Calculated properties

DFT (PBEsol) run on Hg2Zn3S5 (R3m, #160), [11-20] axis strained uniaxially by +2% (remark: without LO-TO splitting) finished: top zone-centre optical mode = 332 cm^-1
DFT (PBEsol) run on Si4GeSn3 (Pmm2, #25), under 2 GPa (remark: without LO-TO splitting) finished: top zone-centre optical mode = 445 cm^-1
r2SCAN+D3(BJ) run on In2Ga2SSe3 (Pm), -2% biaxial strain in the (001) plane (remark: without LO-TO splitting) finished: top zone-centre optical mode = 315 cm^-1
DFT (PBEsol) run on BaScAgSe3 (Cmcm, #63) (remark: without LO-TO splitting) finished: top zone-centre optical mode = 221 cm^-1
DFT (PBEsol) run on HgTe (P3221), +2.4% shear strain between [11-20] and [0001] (remark: without LO-TO splitting) finished: top zone-centre optical mode = 166 cm^-1; vs observed: HgTe (zinc blende, F-43m): highest zone-centre phonon 116 cm⁻¹ (film, 1.5 K, resonant Raman scattering)
r2SCAN meta-GGA run on Ba2CaB2Se4O2 (P-1, #2) (remark: without LO-TO splitting) finished: top zone-centre optical mode = 1346 cm^-1
r2SCAN meta-GGA run on CaH4O2Br2 (C2/m, #12) (remark: without LO-TO splitting) finished: top zone-centre optical mode = 3626 cm^-1
DFT (PBEsol) run on indium antimonate (I-4, #82) (remark: doubtful: it relaxed to a cell whose proportions differ from the given one's by over 8%; without LO-TO splitting) finished: top zone-centre optical mode = 792 cm^-1
HSE06 hybrid DFT run on Pt2Ge (P6_3/mmc, #194) (remark: without LO-TO splitting) finished: top zone-centre optical mode = 257 cm^-1
SevenNet-l3i5+D3(BJ) (machine-learned potential) run on SnSTe (I2_12_12_1, #24), -3% [100] uniaxial strain, lateral dimensions fixed (remark: doubtful: it relaxed to a cell whose proportions differ from the given one's by over 8%; without LO-TO splitting) finished: top zone-centre optical mode = 294 cm^-1
PBE0 run on MgHgZn2Te4 (P3m1, #156), -2% equibiaxial strain in (0001) (remark: without LO-TO splitting) finished: top zone-centre optical mode = 282 cm^-1
r2SCAN meta-GGA run on InGaN2 (P3m1, #156), [0001] axis strained uniaxially by -1% (remark: without LO-TO splitting) finished: top zone-centre optical mode = 668 cm^-1
r2SCAN meta-GGA run on Li2ClI (I-42d, #122), +3% equibiaxial strain in (001) (remark: without LO-TO splitting) finished: top zone-centre optical mode = 368 cm^-1
HSE06 hybrid DFT run on MnBeZn2O4 (I-42m, #121), [110] axis strained uniaxially by -0.8% (remark: without LO-TO splitting) finished: top zone-centre optical mode = 663 cm^-1
PET-OMat-S (machine-learned potential) run on LuIn3GaN5 (R3m) (remark: without LO-TO splitting) finished: top zone-centre optical mode = 619 cm^-1
PET-MAD-S 1.6 (machine-learned potential) run on HfMoTi2N4 (Pmmm, #47) (remark: without LO-TO splitting) finished: top zone-centre optical mode = 614 cm^-1
r2SCAN meta-GGA run on NiRhCu8 (P2/m, #10) (remark: without LO-TO splitting) finished: top zone-centre optical mode = 267 cm^-1
r2SCAN meta-GGA run on Ba2SrMn2O8 (R-3m) (remark: without LO-TO splitting) finished: top zone-centre optical mode = 874 cm^-1
SevenNet-l3i5 (machine-learned potential) run on Cs2AuPbF6 (Fm-3m) (remark: without LO-TO splitting) finished: top zone-centre optical mode = 380 cm^-1
r2SCAN+rVV10 run on Zr2Pt2Se7Te (P3m1) (remark: without LO-TO splitting) finished: top zone-centre optical mode = 263 cm^-1
HSE06 hybrid DFT run on CuAl2AsTe2 (I-4m2) (remark: without LO-TO splitting) finished: top zone-centre optical mode = 374 cm^-1
r2SCAN meta-GGA run on RuNi8 (I4/mmm, #139) (remark: without LO-TO splitting) finished: top zone-centre optical mode = 281 cm^-1
HSE06 hybrid DFT run on Nb5Cr (Cmmm), at 20 GPa (remark: without LO-TO splitting) finished: top zone-centre optical mode = 294 cm^-1
HISS run on YNbSi (P4/nmm) (remark: without LO-TO splitting) finished: top zone-centre optical mode = 328 cm^-1
HSE06 hybrid DFT run on La3AuS6 (P-1, #2), -2.4% equibiaxial strain in (001) (remark: without LO-TO splitting) finished: top zone-centre optical mode = 363 cm^-1
r2SCAN+D3(BJ) run on ZrSn2S2Se4 (C2/m, #12), under 1 GPa (remark: without LO-TO splitting) finished: top zone-centre optical mode = 312 cm^-1
HSE12 run on Hg2BC2 (I4/mmm, #139) (remark: without LO-TO splitting) finished: top zone-centre optical mode = 1449 cm^-1
r2SCAN meta-GGA run on Rb2SiP2 (Ibam, #72) (remark: without LO-TO splitting) finished: top zone-centre optical mode = 479 cm^-1
GAM run on Hg5Se2Te3 (R3m), +1.5% uniaxial strain along [1-100] (remark: without LO-TO splitting) finished: top zone-centre optical mode = 141 cm^-1
rVV10 run on beryllium selenide (P4/nmm, #129), [100] axis strained uniaxially by -1% (remark: without LO-TO splitting) finished: top zone-centre optical mode = 595 cm^-1; vs observed: BeSe (F-43m): highest zone-centre phonon 501 cm⁻¹ (film, Raman scattering)
DFT (PBEsol) run on Li2InGaSe4 (I-4, #82), [001] axis strained uniaxially by +1% (remark: without LO-TO splitting) finished: top zone-centre optical mode = 359 cm^-1
r2SCAN meta-GGA run on Ti2Rh (I4/mmm, #139), [001] axis strained uniaxially by -2% (remark: without LO-TO splitting) finished: top zone-centre optical mode = 356 cm^-1